Calculated properties

PBEsol gives monoclinic TiTa₂CN₂ (space group No. 6) an average volume per atom of 11 Å³/atom. PBEsol gives monoclinic Pb₂TlKI₆ (space group No. 12) ((2,2) superlattice) an average volume per atom of 40 Å³/atom. PBE predicts that AgPd (space group P3m1) (2 + 2 superlattice) has an average volume per atom of 16 Å³/atom. PBEsol predicts that tetragonal In₂NSb (space group No. 115) has an average volume per atom of 24 Å³/atom. r2SCAN gives tetragonal ZnRu₂Ge (space group No. 123) an average volume per atom of 14 Å³/atom. PBE gives monoclinic ordered Mg₀.₅Zn₀.₅S₀.₅Se₀.₅ (space group No. 6) ((2,2) superlattice) an average volume per atom of 23 Å³/atom. SCAN predicts that alpha-Hf has an average volume per atom of 22 Å³/atom. In the lab, Hf (P63/mmc) shows a volume of 22.38 Å³/atom (diffraction). LDA predicts that monoclinic BiYO₂Cl₂ (space group No. 11) ((4,4) superlattice) has an average volume per atom of 17 Å³/atom. PET-OMAD-S+D3(BJ) (machine-learned potential) predicts that trigonal ordered Rb₀.₂₅Na₀.₂₅Li₀.₅Se (space group No. 164) ((2,2) superlattice) has an average volume per atom of 23 Å³/atom. PBE+D3(BJ) predicts that monoclinic HfCl₄ (space group No. 13) has an average volume per atom of 27 Å³/atom. In experiments on HfCl4 (P2/c), the volume is 27.35 Å³/atom (diffraction). PET-OMAD-S (machine-learned potential) gives BaLaAl2Si2 (space group P6mm) (1 + 1 superlattice) an average volume per atom of 25 Å³/atom. MACE-MPA-0 (machine-learned potential) gives cubic AlSbO₃ (space group No. 221) an average volume per atom of 11 Å³/atom.